A two-dimensional (2D) nanosheet of BiSbSeTe<sub>2</sub> (+3% in-plane uniaxial strain perpendicular to the shortest lattice vector) was studied in PBE0@PBE, where its computed lowest direct bandgap equals 1.782 eV.
V<sub>6</sub>Na<sub>3</sub>N<sub>11</sub> [No. 100] ((100) biaxial strain, ε = +2.4%) was studied in r2SCAN0, where its computed lowest direct bandgap equals 2.839 eV.
Within HSE06, a two-dimensional (2D) nanosheet of ordered In<sub>0.75</sub>Ga<sub>0.25</sub>Se<sub>0.75</sub>S<sub>0.25</sub> (in-plane strain: +1.5%, biaxial) is found to have a computed lowest direct bandgap of 2.122 eV.
Within HSE06, KCO<sub>2</sub> [No. 55] (under +4.5% shear between [010] and [001]) is found to have a computed lowest direct bandgap of 4.490 eV.
Hg2MgSeTe2 [Imm2] was studied in HSE06, where its computed lowest direct bandgap equals 0.745 eV.
Within PBE0@PBE, ordered Ga<sub>0.75</sub>Al<sub>0.25</sub>P [No. 38] ((001)-plane biaxial strain: +1.5%, cell clamped out of plane) is found to have a computed lowest direct bandgap of 2.857 eV.
Within B3LYP, GaCuSSe [No. 9] is found to have a computed lowest direct bandgap of 1.762 eV. In the lab, GaCuSSe (I-42d) shows a band gap of 2.08 eV (experimental value quoted from Samanta).
Within HSE06@PBE, a two-dimensional (2D) nanosheet of NbAlAs<sub>2</sub>Br<sub>2</sub> (in-plane strain: +0.8%, biaxial) is found to have a computed lowest direct bandgap of 1.505 eV.
Within LDA, ordered Ge<sub>0.9</sub>Si<sub>0.1</sub> [No. 160] ((0001) biaxial strain, ε = -2.4%) is found to have a computed lowest direct bandgap of 0.670 eV.
silicon carbide [No. 156] (+1% uniaxial deformation along [0001]) was studied in PBE, where its computed lowest direct bandgap equals 3.041 eV. In the lab, unstrained SiC (3C, F-43m) shows a smallest direct gap of 6.0 eV (298 K).
Within HSE06@PBE, AlIn<sub>2</sub>PAs<sub>2</sub> [No. 8] is found to have a computed lowest direct bandgap of 1.564 eV.
4H-germanium ((0001) biaxial strain, ε = -1%) was studied in HSE06, where its computed lowest direct bandgap equals 0.655 eV.
SnPbO<sub>2</sub> [No. 99] (+1% uniaxial deformation along [110]) was studied in HSE06@PBE, where its computed lowest direct bandgap equals 2.478 eV.
Within r2SCAN, spinel cadmium aluminate is found to have a computed lowest direct bandgap of 3.408 eV.
Within LDA, Pb4SnS3Te2 [I4mm] (+3% biaxial strain in the (001) plane) (remark: doubtful: the gap is so narrow that the bands may be crossed or inverted) is found to have a computed lowest direct bandgap of 0.120 eV.
Within PBEsol, BeZnTe2 [P-4m2] is found to have a computed lowest direct bandgap of 1.970 eV.
Within HSE06@PBE, ordered Mg<sub>0.5</sub>Zn<sub>0.5</sub>Se [No. 8] ((100) biaxial strain, ε = +0.8%) is found to have a computed lowest direct bandgap of 2.872 eV.
SnTiSr<sub>2</sub>O<sub>6</sub> [No. 123] was studied in rSCAN, where its computed lowest direct bandgap equals 3.415 eV.
SnHfSrBaO<sub>6</sub> [No. 47] was studied in HSE06, where its computed lowest direct bandgap equals 4.865 eV.
Within PBE, cubic perovskite lead metastannate [No. 221] (under 6 GPa) is found to have a computed lowest direct bandgap of 3.002 eV. In the lab, PbSnO3 (Fd-3m) at ambient pressure shows a band gap of 2.8 eV (powder, UV-vis diffuse reflectance).
CdSn2ZnO4 [Imm2] (at 3 GPa) was studied in HSE06@PBE, where its computed lowest direct bandgap equals 1.386 eV.
Within GLLB-SC, CdPbF<sub>4</sub> [No. 123] is found to have a computed lowest direct bandgap of 5.809 eV.
Within PW91, GeSc2Te4 [I-4m2] is found to have a computed lowest direct bandgap of 0.247 eV.
ordered SnGe<sub>1.5</sub>Si<sub>0.5</sub>N<sub>4</sub> [No. 8] (-1.2% uniaxial deformation along [001]) was studied in HSE06@PBE, where its computed lowest direct bandgap equals 2.419 eV.